Computed values

rock-salt potassium bromide | SevenNet-0+D3(BJ) (machine-learned potential) | v$_{L}$ (polycrystal) 3.209 km/s | transverse wave speed c$_{T}$ in a polycrystalline solid 1.863 km/s | elastic Debye temperature θ$_{D}$ 187.9 K; vs experiment: longitudinal speed of sound = 3.075 km/s (isotropic speed), transverse speed of sound = 1.696 km/s (rock salt, single crystal, 300 K, Hill average of single-crystal constants, ultrasonic pulse), Debye temperature = 177 K (rock salt)
O$_{3}$PbTa (space group Pm$\bar{3}$m, #221) | MACE-MPA-0 (machine-learned potential) | v$_{L}$ (polycrystal) 4.982 km/s | transverse wave speed c$_{T}$ in a polycrystalline solid 2.403 km/s | elastic Debye temperature θ$_{D}$ 335.9 K
SiSn (space group Fm-3m) | optB88-vdW | v$_{L}$ (polycrystal) 4.091 km/s | transverse wave speed c$_{T}$ in a polycrystalline solid 2.132 km/s | elastic Debye temperature θ$_{D}$ 247.0 K
rock-salt strontium monoxide (space group Fm$\bar{3}$m, #225) | SevenNet-l3i5+D3(BJ) (machine-learned potential) | v$_{L}$ (polycrystal) 5.702 km/s | transverse wave speed c$_{T}$ in a polycrystalline solid 3.387 km/s | elastic Debye temperature θ$_{D}$ 432.8 K; vs experiment: longitudinal speed of sound = 5.761 km/s (240 K, Hill average of single-crystal elastic constants), transverse speed of sound = 3.43 km/s (rock salt, polycrystal), Debye temperature = 437.8 K (rock salt, 298 K, from elastic constants, Hill average of single-crystal elastic constants, ultrasonic pulse)